r²SCAN predicts that ZnHf$_{2}$C [P6$_{3}$/mmc] has a volume of 16.3 Å³/atom.
r²SCAN gives Zn$_{3}$K$_{2}$S$_{4}$ [Ibam] a volume of 22.8 Å³/atom.
r2SCAN+U predicts that NiFeO$_{5}$P [Pnma] has a volume of 10.8 Å³/atom. In the lab, it shows a volume of 10.75 Å³/atom (diffraction).
r²SCAN predicts that Ga$_{4}$RhLaGe$_{2}$ [R-3m] has a volume of 20.2 Å³/atom.
r2SCAN+rVV10 gives In$_{4}$BiTe$_{3}$ [I4/mmm] a volume of 29.7 Å³/atom.
r2SCAN+D4 predicts that Bi$_{3}$AsTe$_{6}$ [R3m] has a volume of 33.5 Å³/atom.
HSE predicts that Li3NbO4 [I-43m] has a volume of 9.2 Å³/atom. When it is measured, the volume is 9.30 Å³/atom (295 K, diffraction).
r2SCAN+rVV10 gives SiSeS [Ima2] a volume of 26.4 Å³/atom.